monoclinic SbScSe3 (No. 11) by LDA => computed band-gap energy 0.56 eV
orthorhombic Co2Cu3IrRh2 (No. 69) by PBEsol+DMFT => computed band-gap energy 0.00 eV
monoclinic Hg2S2SeZn (No. 5) by HSE06 => computed band-gap energy 1.80 eV
orthorhombic BeCu2S4Si (No. 40) by HISS => computed band-gap energy 2.83 eV
cubic GaNiW6 (No. 200), +3.6% biaxial strain in the (110) plane, other dimensions held by LAK => computed band-gap energy 0.00 eV
monoclinic ordered LuTa0.5Nb0.5O4 (No. 3) by PBEsol => computed band-gap energy 3.53 eV
tetragonal Ca3Ga2O6 (No. 139) by DD-RSH-CAM => computed band-gap energy 4.76 eV
triclinic tungsten sulfide tetrabromide (No. 2), at 1 GPa by HSE06+D3 => computed band-gap energy 2.16 eV
cubic BRh3Y (No. 221), on the lattice of ScRh3B by PBEsol => computed band-gap energy 0.00 eV; vs measured: unstrained BRh3Y (Pm-3m): band gap = 0 eV (a metal, no gap)
tetragonal AgAs2In3Te2 (No. 115) by OFR2 => computed band-gap energy 0.00 eV
monoclinic AsI4O12Rb (No. 5) by HSE06 => computed band-gap energy 4.42 eV
tetragonal Ge2Hf2Mo (No. 127) by r2SCAN+SOC => computed band-gap energy 0.00 eV
triclinic CoH4K2O10Se2 (No. 2) by HSE06 => computed band-gap energy 3.99 eV
rhombohedral Br3Ge (No. 148), on the lattice of SiBr3 by rev-vdW-DF2 => computed band-gap energy 2.35 eV
cubic C2N4Si (No. 224), +3.6% biaxial strain in the (111) plane, other dimensions held by GW (G0W0@HSE06) (remark: doubtful: the step to a band edge, which was taken from another method's bands, may not hold here) => computed band-gap energy 6.84 eV
monoclinic tellurium (No. 4) by HSE12s => computed band-gap energy 0.59 eV; vs measured: Te (hexagonal, P3121): band gap = 0.33 eV
monoclinic AgCuO3Sb (No. 7), at 2.5 GPa by HSE06 => computed band-gap energy 2.41 eV
trigonal ordered AgCl0.5I0.5 (No. 156) by PBEsol => computed band-gap energy 0.81 eV
monoclinic C2H6Mg (No. 14) by GW (G0W0@HSE06) => computed band-gap energy 4.92 eV
B-Ta2O5 (C2/c), -3% uniaxial strain along [100] by GW (G0W0@r2SCAN) => computed band-gap energy 4.93 eV; vs measured: unstrained Ta2O5 (phase not stated): band gap = 3.9 eV
tetragonal Ag8Pb (No. 139) by OFR2 => computed band-gap energy 0.00 eV
monoclinic C5H12N2S (No. 14) by GW (G0W0@PBEsol) => computed band-gap energy 6.44 eV
tetragonal MnNbPd6 (No. 123), at 10 GPa by PBEsol+DMFT => computed band-gap energy 0.00 eV
C7H6Cl4N2O2 (Cc), at 2 GPa by DSH => computed band-gap energy 5.40 eV
trigonal Sc2Te3Y (No. 164) by LAK => computed band-gap energy 0.00 eV
trigonal BaIO6Rh (No. 149) by r2SCAN+rVV10 => computed band-gap energy 2.08 eV
tetragonal Al4CoLa2Ru3 (No. 115) by HSE12s => computed band-gap energy 0.00 eV
trigonal CaO6SeSn (No. 149) by TASK => computed band-gap energy 3.79 eV
triclinic Cl4GaHg (No. 2), -2.4% uniaxial strain along [100] by r2SCAN+D3(BJ) => computed band-gap energy 3.07 eV
tetragonal HgLiRbTe2 (No. 119) by HSE06 => computed band-gap energy 1.41 eV
trigonal Fe2Se6Sr (No. 162), at 1 GPa by LDA => computed band-gap energy 0.00 eV
monoclinic La7O12Y (No. 6), at 3 GPa by PBE0-1/3 => computed band-gap energy 5.15 eV